{"compound": "TiNb", "space_group": "P3m1", "method": "DFT-LDA", "density of states within about 0.2 eV of the Fermi level [states/eV per atom]": 1.427}
{"compound": "K2ClBr", "space_group": "R-3m", "system": "+3% axial strain along [11-20] at fixed cross-section", "method": "HSE06@PBE", "calculated band gap [eV]": 5.53}
{"compound": "ZrSnSe4", "space_group": "P2/m", "method": "DFT-LDA", "formation energy [eV per atom]": -0.79}
{"compound": "PbSnSTe", "space_group": "R3m", "system": "under biaxial strain of +1.2% in the (11-20) plane", "method": "DFT (PBE)", "lattice constant a [Å]": 4.410, "lattice constant c [Å]": 21.83, "density [g/cm³]": 6.649, "mean distance to the nearest neighbour [Å]": 2.973, "shortest distance from S to its first shell of neighbours [Å]": 2.899, "longest distance from S to its first shell of neighbours [Å]": 3.193}
{"compound": "Ta2NbW2C5", "space_group": "C2/m", "method": "DFT (PBEsol)", "formation energy [eV per atom]": -0.34}
{"compound": "wurtzite CdO", "system": "under biaxial strain of -1% in the (0001) plane", "method": "DFT (PBEsol)", "lowest optical phonon at the zone centre (negative if imaginary) [cm⁻¹]": 51.01}
{"compound": "HfMn", "space_group": "Pm-3m", "method": "MACE-MPA-0 (machine-learned potential)", "shear modulus (Hill average) [GPa]": 76.79, "Young's modulus (Hill average) [GPa]": 191.8, "elastic constant C11 [GPa]": 236.6, "elastic constant C12 [GPa]": 72.48, "elastic constant C44 [GPa]": 73.48, "Poisson's ratio (Hill average)": 0.249}
{"compound": "BaIn2Si2", "space_group": "P4mm", "method": "PET-OMat-S (machine-learned potential)", "lowest optical phonon at the zone centre (negative if imaginary) [cm⁻¹]": 51.40}
{"compound": "BC8 Si", "method": "Tersoff (force field)", "transverse speed of sound in a polycrystal [km/s]": 4.051, "elastic Debye temperature [K]": 511.5, "experiment": "Debye temperature 517 K (polycrystal, calorimetric, low-temperature heat capacity); Si (Fd-3m): transverse speed of sound 5.5 km/s"}
{"compound": "CrMoN2", "space_group": "P63/mmc", "system": "+3.6% biaxial strain in the (0001) plane, other dimensions held", "method": "DFT (r2SCAN)", "density of states within about 0.2 eV of the Fermi level [states/eV per atom]": 0.719, "energy relative to the unstrained cell [meV/atom]": 52.40, "mean in-plane stress, positive in tension [GPa]": 24.31}
{"compound": "SiGe3O8", "space_group": "Immm", "system": "P = 1.5 GPa", "method": "DFT-LDA", "calculated smallest direct gap [eV]": 2.073}
{"compound": "NaLi2Bi3S6", "space_group": "C2/m", "system": "(010) plane strained biaxially by +3%, remaining dimensions unchanged", "method": "DFT (r2SCAN)", "energy relative to the unstrained cell [meV/atom]": 11.98, "mean in-plane stress, positive in tension [GPa]": 2.648}
{"compound": "Ta2Si", "space_group": "I4/mcm", "system": "on the lattice of Ta2Co", "method": "DFT (PBE)", "density of states within about 0.2 eV of the Fermi level [states/eV per atom]": 0.549}
{"compound": "CuAu-ordered GaAlN2", "space_group": "P-4m2", "method": "PBE+D3(BJ)", "formation energy [eV per atom]": -1.02}
{"compound": "Na2PtCrF7", "space_group": "Cc", "method": "PBE+U", "lattice constant a [Å]": 13.03, "lattice constant b [Å]": 7.817, "lattice constant c [Å]": 7.442, "β of the conventional cell [°]": 124.8}
{"compound": "Pb2SSe", "space_group": "R-3m", "system": "uniaxially strained by -1.5% along [1-100]", "method": "DFT (PBE)", "lowest optical phonon at the zone centre (negative if imaginary) [cm⁻¹]": 32.71}
{"compound": "Ba2BiTaO6", "space_group": "P4/mmm", "system": "P = 16 GPa", "method": "TPSS", "density of states within about 0.2 eV of the Fermi level [states/eV per atom]": 0.116}
{"compound": "BiSbO4", "space_group": "Cmmm", "system": "P = 12 GPa", "method": "DFT (r2SCAN)", "lowest optical phonon at the zone centre (negative if imaginary) [cm⁻¹]": -82.58}
{"compound": "HfZrAs2P2", "space_group": "Pm", "method": "DFT (PBE)", "formation energy [eV per atom]": -0.87}
{"compound": "ZrTiN2", "space_group": "P-6m2", "method": "LDA (VWN)", "density of states within about 0.2 eV of the Fermi level [states/eV per atom]": 0.272}
{"compound": "W3GeSi5", "space_group": "Cm", "method": "DFT (PBEsol)", "lattice constant a [Å]": 12.05, "lattice constant b [Å]": 4.556, "lattice constant c [Å]": 4.550, "density [g/cm³]": 10.35, "mean distance to the nearest neighbour [Å]": 2.596, "β of the conventional cell [°]": 100.8}
{"compound": "3C-SiC", "space_group": "F-43m", "method": "PBE0@PBE", "calculated band gap [eV]": 2.88, "experiment": "band gap 2.39 eV (cubic, 300 K)"}
{"compound": "AuScSn2O6", "space_group": "Pmm2", "system": "at 2.5 GPa", "method": "DFT (PBEsol)", "longest distance from Au to its first shell of neighbours [Å]": 2.091, "change in volume [%]": -2.515}
{"compound": "SnSi3O8", "space_group": "C2", "method": "rigid-ion Morse (force field)", "lowest optical phonon at the zone centre (negative if imaginary) [cm⁻¹]": 87.36}